Cu₃MgScSe₄ (P-43m) | DFT (r2SCAN) | effective e_33 along the optimum direction 0.11 C/m2 | effective d_33 along the optimum direction 2.3 pC/N | maximum shear piezoelectric charge constant 4.0 pC/N | absolute value of the hydrostatic piezoelectric modulus d_h 0.0 pC/N | highest longitudinal piezoelectric coefficient g 27.9 mV m/N | maximum thickness-mode electromechanical coupling coefficient k_t² 0.2 %
indium bismuthide (P4/nmm) | r2SCAN+rVV10 | root-mean-square displacement of In along one axis at 0 K 0.047 Å | root-mean-square displacement of Bi along one axis at 0 K 0.041 Å
BaZn2Sb2 (Pnma) | r2SCAN+rVV10 | average phonon frequency 111 cm-1 | Debye temperature Θ_D based on the mean phonon frequency ⟨ω⟩ 212 K | max. phononic bandgap width 0 cm-1 | E_ZPE 20.6 meV per atom | constant-volume specific heat capacity at 298 K 0.237 J/g·K
Ba3SrSi8O8N8 (P1) | DFT (r2SCAN) (remark: signs depend on the cell's orientation) | SHG tensor component d13 0.80 pm/V | SHG tensor component d12 0.77 pm/V | SHG tensor component d11 -0.74 pm/V | SHG tensor component d32 0.12 pm/V | SHG tensor component d16 0.10 pm/V | SHG tensor component d33 -0.10 pm/V
Fe₆Ga (R-3m) | DFT (PBEsol) | bulk resistivity at room temperature 28.0 micro-ohm cm
Rb₂KNiF₆ (I4/mmm) | r2SCAN+U and HSE06 (remark: has imaginary modes) | static dielectric constant ε_0 7.1
CdZn3Se4 (Amm2), at 300 K | r2SCAN+rVV10 | ω at 50% κ_ph accumulation (100 nm grains) 56 cm-1 | ω at 90% κ_ph accumulation (100 nm grains) 115 cm-1
Fe3Pt4Ag (P4/mmm) | DFT (PBEsol) | resistivity at 300 K with current parallel to a 4.3 micro-ohm cm | electrical resistivity along the c axis at 300 K 7.7 micro-ohm cm
WRh3 (P63/mmc) | DFT (r2SCAN) | SC transition temperature (mu star = 0.10) 1.1 K | SC transition temperature (mu star = 0.16) 0.16 K
MgZn₂S₃ (Cmc2₁) | DFT (r2SCAN) | mean polar LO phonon energy 45 meV
LaRh(BO3)2 (R-3) | DFT (r2SCAN) | rms thermal displacement of La atoms parallel to c at 298 K 0.075 Å | rms displacement of La perpendicular to c at 298 K 0.093 Å | rms thermal displacement of Rh atoms parallel to c at 298 K 0.072 Å | rms displacement of Rh perpendicular to c at 298 K 0.060 Å | rms thermal displacement of B atoms parallel to c at 298 K 0.084 Å | rms displacement of B perpendicular to c at 298 K 0.075 Å
vanadium monosulfide (Cmcm), at 300 kelvin | DFT (r2SCAN) | κ_lat (a axis) 16 W/m-K | lattice thermal conductivity κ_l in the b direction 17 W/m-K | lattice thermal conductivity κ_l in the c direction 24 W/m-K
Ba₃NdRu₂O₉ (P6₃/m) | DFT (r2SCAN) | rms thermal displacement of O atoms parallel to c at 298 K 0.108 Å | rms displacement of O perpendicular to c at 298 K 0.107 Å
rock-salt AgCl (Fm-3m) | DFT (r2SCAN) | electronic contribution to the dielectric constant 4.52 | ionic dielectric constant 6.45 | index of refraction 2.13 | optical anisotropy Δn 0.000 | R (below E_g) 0.130 | electronic dipole polarizability 5.50 Å³ per formula unit [observed: electronic permittivity = 3.97, refractive index = 2.07 (chlorargyrite, at 589 nm, cubic)]
YBi₂O₄I (P4/mmm), at 300 kelvin | DFT (r2SCAN) | ω at 50% κ_ph accumulation (100 nm grains) 76 cm-1 | ω at 90% κ_ph accumulation (100 nm grains) 300 cm-1
ZnAs2 (P21/c), at 600 K | DFT (r2SCAN) | wavenumber below which vibrational modes carry 50% of the heat current 37 cm-1 | wavenumber below which vibrational modes carry 90% of the heat current 82 cm-1
AgHg₂GaS₄ (I-42m) | r2SCAN+SOC (remark: The undoped crystal's own electrons and holes change the coefficient by 10 μV/K or more up to 10¹⁸ per cm³ at 600 K and up to 10¹⁹ at 900 K, and the second set's often at heavier doping and lower temperature too. Those values, of which some even have their sign reversed, hang on the gap, and on giving electrons and holes the same relaxation time. r2SCAN usually makes a gap too narrow. HSE06 gives these bands a gap of 1.20 eV) | intrinsic σ/τ along the a axis at 300 K 0.00010 ×10¹⁸ per Ω m s | intrinsic σ/τ along the a axis at 600 K 0.045 ×10¹⁸ per Ω m s | intrinsic σ/τ along the a axis at 900 K 0.41 ×10¹⁸ per Ω m s | σ_cc/τ at zero doping and T = 300 K 0.00011 ×10¹⁸ per Ω m s | σ_cc/τ at zero doping and T = 600 K 0.047 ×10¹⁸ per Ω m s | σ_cc/τ at zero doping and T = 900 K 0.43 ×10¹⁸ per Ω m s
Ga₇BN₈ (Cm) | DFT (r2SCAN) (remark: signs depend on the cell's orientation) | electronic EO coefficient r11^el 0.33 pm/V | electronic EO coefficient r42^el 0.05 pm/V | electronic EO coefficient r21^el -0.20 pm/V | electronic EO coefficient r62^el -0.19 pm/V | electronic EO coefficient r23^el 0.05 pm/V | electronic EO coefficient r31^el -0.22 pm/V
Sr₃AcMn₂O₈ (Amm2) | r2SCAN+U | root-mean-square displacement of Sr along one axis at 298 K 0.077 Å | root-mean-square displacement of Mn along one axis at 298 K 0.061 Å | root-mean-square displacement of Ac along one axis at 298 K 0.068 Å | root-mean-square displacement of O along one axis at 298 K 0.088 Å
WFeSi (F-43m) | DFT (r2SCAN) | root-mean-square displacement of W along one axis at 0 K 0.025 Å | root-mean-square displacement of Fe along one axis at 0 K 0.033 Å | root-mean-square displacement of Si along one axis at 0 K 0.043 Å
Bi₂Sn₃Se₆ (R-3m) | r2SCAN+rVV10 | rms thermal displacement of Bi atoms parallel to c at 298 K 0.129 Å | rms displacement of Bi perpendicular to c at 298 K 0.109 Å | rms thermal displacement of Sn atoms parallel to c at 298 K 0.132 Å | rms displacement of Sn perpendicular to c at 298 K 0.117 Å | rms thermal displacement of Se atoms parallel to c at 298 K 0.115 Å | rms displacement of Se perpendicular to c at 298 K 0.100 Å
zinc hexafluorostannate (R-3), conduction electrons | r2SCAN+SOC | thermopower at 900 K for a doping level of 1e+18 cm⁻³ -558 μV K⁻¹ | thermopower at 900 K for a doping level of 1e+19 cm⁻³ -361 μV K⁻¹ | thermopower at 900 K for a doping level of 1e+20 cm⁻³ -176 μV K⁻¹
BaDyCuTe₃ (Cmcm), at 600 kelvin | r2SCAN+rVV10 | κ_lat (a axis) 1.2 W/m-K | lattice thermal conductivity κ_l in the b direction 0.52 W/m-K | lattice thermal conductivity κ_l in the c direction 0.69 W/m-K
phosphoric acid (P2₁/c) | r2SCAN+rVV10 | constant-volume specific heat capacity at 298 K 0.960 J/g·K
Mg6GeO8 (Fm-3m), electrons | HSE06+SOC | thermopower at 600 K for a doping level of 1e+18 cm⁻³ -455 μV K⁻¹ | thermopower at 600 K for a doping level of 1e+19 cm⁻³ -261 μV K⁻¹ | thermopower at 600 K for a doping level of 1e+20 cm⁻³ -97 μV K⁻¹
AgAsSe₂ (R-3m), conduction electrons | r2SCAN+SOC (remark: The undoped crystal's own electrons and holes change the coefficient by 10 μV/K or more up to 10¹⁹ per cm³ at 300 K, up to 10²⁰ at 600 K and up to 10²⁰ at 900 K, and the second set's often at heavier doping and lower temperature too. Those values hang on the gap, and on giving electrons and holes the same relaxation time. r2SCAN usually makes a gap too narrow. HSE06 gives these bands a gap of 0.36 eV) | thermopower at 900 K for a doping level of 1e+18 cm⁻³ -22 μV K⁻¹ | thermopower at 900 K for a doping level of 1e+19 cm⁻³ -31 μV K⁻¹ | thermopower at 900 K for a doping level of 1e+20 cm⁻³ -104 μV K⁻¹ | thermopower at 900 K for a doping level of 1e+21 cm⁻³ -107 μV K⁻¹
K2NiF4-type dicalcium silicate, conduction electrons | HSE06+SOC | thermopower at 900 K for a doping level of 1e+18 cm⁻³ -572 μV K⁻¹ | thermopower at 900 K for a doping level of 1e+19 cm⁻³ -375 μV K⁻¹ | thermopower at 900 K for a doping level of 1e+20 cm⁻³ -187 μV K⁻¹
BaSr₃Sn₂ (Pmc2₁) | r2SCAN+SOC (remark: The undoped crystal's own electrons and holes change the coefficient by 10 μV/K or more up to 10¹⁹ per cm³ at 600 K and up to 10²⁰ at 900 K, and the second set's often at heavier doping and lower temperature too. Those values, of which some even have their sign reversed, hang on the gap, and on giving electrons and holes the same relaxation time. r2SCAN usually makes a gap too narrow. HSE06 gives these bands a gap of 0.55 eV) | Seebeck coefficient along a at zero doping and T = 300 K -320 μV K⁻¹ | Seebeck coefficient along a at zero doping and T = 600 K -239 μV K⁻¹ | Seebeck coefficient along a at zero doping and T = 900 K -202 μV K⁻¹ | intrinsic Seebeck coefficient along the b axis at 300 K -653 μV K⁻¹ | intrinsic Seebeck coefficient along the b axis at 600 K -404 μV K⁻¹ | intrinsic Seebeck coefficient along the b axis at 900 K -310 μV K⁻¹
Zn₂SnGeN₄ (Pmn2₁), at 600 kelvin | DFT (r2SCAN) | wavenumber below which vibrational modes carry 50% of the heat current 65 cm-1 | wavenumber below which vibrational modes carry 90% of the heat current 145 cm-1
Y₃AlVS₇ (P6₃), at 300 kelvin | DFT (r2SCAN) | wavenumber below which vibrational modes carry 50% of the heat current 45 cm-1 | wavenumber below which vibrational modes carry 90% of the heat current 127 cm-1
Ca₃Si₂P₄ (P2₁/c), at 600 kelvin | DFT (r2SCAN) | wavenumber below which vibrational modes carry 50% of the heat current 64 cm-1 | wavenumber below which vibrational modes carry 90% of the heat current 147 cm-1
CaSc₂Se₄ (P2/m), at 300 kelvin | r2SCAN+rVV10 | median heat-carrier MFP 22 nm | median speed of heat-carrying phonons 2.2 km s⁻¹ | median τ_ph (heat carriers) 11 ps